We ran DD-RSH-CAM on ScAl<sub>3</sub>N<sub>4</sub> [Amm2] and found that its theoretical widest band gap in the vicinity of the Fermi level is 4.916 eV and its theoretical energy separation between the highest filled and lowest empty states is 4.916 eV.
We ran HSE06 on silver pyrosulfate (Ag<sub>2</sub>S<sub>2</sub>O<sub>7</sub>) [P-1] and found that its theoretical widest band gap in the vicinity of the Fermi level is 4.146 eV and its theoretical energy separation between the highest filled and lowest empty states is 4.146 eV.
We ran HSE06 on Ga substituting for N in SiN2 [Pa-3] (1 in 32) and found that its theoretical widest band gap in the vicinity of the Fermi level is 2.473 eV, its theoretical energy separation between the highest filled and lowest empty states is 1.602 eV, its net spin magnetisation per cell is 2 Bohr magnetons and its maximum local spin moment is 0.158 Bohr magnetons.
As measured, undoped CuCNS (P63mc) has a band gap of 3.6 eV. We ran r2SCAN0 on an In dopant on a Cu site in beta-CuCNS [P6<sub>3</sub>mc] (1 out of 18) and found that its theoretical widest band gap in the vicinity of the Fermi level is 4.100 eV and its theoretical energy separation between the highest filled and lowest empty states is 4.100 eV.